Mg3Zn2Te5 (I-4m2), on the lattice of Cd3Zn2Te5 by DFT (PBEsol) → lowest optical phonon frequency at Γ (imaginary shown as negative) 32.47 cm-1
rhombohedral As4B4InN (R3m), (10-10) in-plane biaxial strain of +2.4% by DFT (r2SCAN) → atomic volume 14.8 Å³/atom
spinel MgV2O4 (Fd-3m), +0.8% uniaxial strain along [001] by MS-B86bl (remark: not the ground state) → DOS within ~0.4 eV of EF 0.489 states/eV per atom, spin polarisation of the electronic states near the Fermi level 99.40 %, largest on-site spin moment 1.860 μ_B; vs observed: MgV2O4 (Fd-3m): ordered moment = 0.47 μB (for V, the component along c, at a low temperature, by neutron diffraction, on a single crystal)
monoclinic Ga3GdO6 (C2/m) by DFT (PBEsol) → magnetization M 0.70 μB/atom
L12 TiPd3 (Pm-3m) by optPBE-vdW → DOS within ~0.2 eV of EF 0.674 states/eV per atom, Fermi-surface average of vF 1.953 10⁵ m/s
monoclinic AgAuS (P21/m), (100) in-plane biaxial strain of +1% by rVV10 → lowest optical phonon frequency at Γ (imaginary shown as negative) 10.61 cm-1
In5P2AsSb2 (I-4m2) by DFT (PBEsol) → C44 31.94 GPa, isotropic Poisson ratio (VRH) 0.299, Vickers hardness predicted by an empirical model 3.732 GPa, longitudinal sound velocity vl (polycrystalline) 4.000 km s⁻¹, isotropic aggregate VS 2.142 km s⁻¹, Debye temperature derived from elastic moduli 230.7 K
hexagonal Ge2V (P6222) by SevenNet-l3i5 (machine-learned potential) → atomic volume 14.9 Å³/atom